First-principles data

[DFT (LDA)] defect chalcopyrite HgIn2Te4: enthalpy of formation = -0.25 eV/atom
[HSEsol] orthorhombic CrB: enthalpy of formation = -0.20 eV/atom; vs measured: formation enthalpy = -75.31 kJ/mol (298 K)
[r2SCANh] Ba2ZnSi2O7 (#15): high-frequency dielectric constant = 2.90
[revPBE+D3] URu2Si2 (I4/mmm) (remark: without LO-TO splitting): highest optical phonon frequency at Γ = 490 1/cm; vs measured: highest zone-centre phonon = 434 cm⁻¹ (body-centred tetragonal, single crystal, 300 K, Raman scattering)